| Compound | Space group | System | Theory | Remark | Result | expt. |
|---|---|---|---|---|---|---|
| rhombohedral ScInGa2O6 | R3, No. 146 | - | WC | - | volume 10.9 Å³/atom | - |
| tetragonal AgGa2 | P4/mmm, No. 123 | neutral missing gallium atom (V_Ga), 24-atom cell, Ga-rich growth conditions | MACE-MPA-0 (machine-learned potential) | - | formation energy 0.49 eV | - |
| orthorhombic YNbSi4 | Amm2, No. 38 | neutral niobium self-interstitial (Nb_i), vs. pure elements, 30 atoms/cell | PET-MAD-S 1.6 (machine-learned potential) | - | formation energy 0.77 eV | - |
| orthorhombic titanium orthosilicate | Cmmm, No. 65 | (010)-oriented surface, slab thickness = 6.2 Å | rigid-ion Morse (force field) | - | surface energy 1.53 J/m2 | - |
| orthorhombic HfZrSi4 | Amm2, No. 38 | (010)-oriented surface, slab thickness = 7.4 Å | GGA-PBE | - | work function 4.54 eV | - |
| rhombohedral SnSiGe2 | R3m, No. 160 | (11-20)-oriented surface, H-terminated 6.2 Å slab | GGA-PBEsol | - | electron affinity 3.42 eV | - |
| SnSi7C8 | Cm | neutral C vacancy (site 1 of 8), 32-atom cell, from the pure elements | LAK | doubtful: it includes the strain energy of another functional's geometry | formation energy 3.19 eV | - |
| hexagonal Mg5In | P-62m, No. 189 | - | r²SCAN | - | lattice constant a 5.499 Å; lattice constant c 5.123 Å | - |
| MoSeTe | Pmn21 | sheet, 2 layers | PBE+D3(BJ) | doubtful | work function 4.32 eV | - |
| hexagonal MoSiC2 | P63mc, No. 186 | neutral carbon self-interstitial (C_i), 32-site supercell | LDA | - | density of states within about 0.4 eV of the Fermi level 0.401 states/eV per atom | - |
| r-boron nitride | - | 2D form, 4 layers thick | HSE06@PBE | - | theoretical band gap 5.42 eV | BN (R3m): optical gap 6.15 eV (film, 1 layer, 4 K, deep-UV reflectance contrast) |
| cubic CaTe2 | Pa-3, No. 205 | arsenic replacing tellurium (As_Te), 1 in every 16 substituted | PBE+D3(BJ) | - | net spin moment of the cell 1 μB; largest spin moment on one atom 0.265 μB | - |